Simulation summary

A (111) slab of iron (No. 225) (9.8-Å-thick slab) was studied in rMS-RPBEl (remark: doubtful), where its electron work function equals 4.42 eV. Measurements on Fe (Im-3m) find a work function of 4.81 eV ((111) face). Within rev-vdW-DF2, HfPt3S2Se6 (No. 8) is found to have a calculated electronic gap between occupied and empty levels of 0.111 eV. Within HSE06+D3, a sheet of AsSe2 (C2/m) (3 layers) is found to have a cleavage energy E_cl of 0.25 J/m2. Li4Mn2Br7Cl (Imm2) (middle pair) was studied in mBEEF (remark: doubtful: it includes the strain energy of another functional's geometry), where its pair interaction energy (negative = attractive) equals -0.015 eV. K3CuC4N4 (No. 161) was studied in PBEsol+DMFT, where its maximum long-time d-shell magnetic moment in the paramagnetic phase equals 0.004 μB and its highest instantaneous on-site magnetic moment of the d electrons equals 0.422 μB. MgCdHgTe3 (Cm) was studied in PBEsol (remark: without LO-TO splitting), where its highest Γ-point phonon frequency equals 246 cm⁻¹. Within PBEsol, a (001) slab of Ni6AuZn5 (No. 10) (18.7-Å-thick slab) is found to have an average DOS within approximately ±0.2 eV of the Fermi level of 0.444 states/eV per atom. A (10-10) slab of Zr3RhGa5 (No. 189) (11.4-Å-thick slab) was studied in HISS, where its electron work function equals 3.70 eV. A neutral S-on-Ag antisite in AgFeS2 (I-42d) (40-atom cell) was studied in LDA, where its net μ_spin per cell equals 1 μB and its maximum atom-resolved spin moment equals 3.239 μB. A (100) slab of Si2GeSn (No. 10) (H-capped slab of thickness 6.7 Å) was studied in r²SCAN, where its slab thickness between the outermost non-H nuclei equals 4.243 Å and its closest contact distance among atoms other than hydrogen equals 2.351 Å. Within mBEEF, the neutral gold vacancy in BaMgAu2Ga (No. 119) (calculated in a cell of 25 atoms) is found to have an average DOS within approximately ±0.4 eV of the Fermi level of 0.514 states/eV per atom. A neutral Ga interstitial in Ga8Al3 (C2/m) (44-atom cell) was studied in TASK, where its average DOS within approximately ±0.4 eV of the Fermi level equals 0.337 states/eV per atom.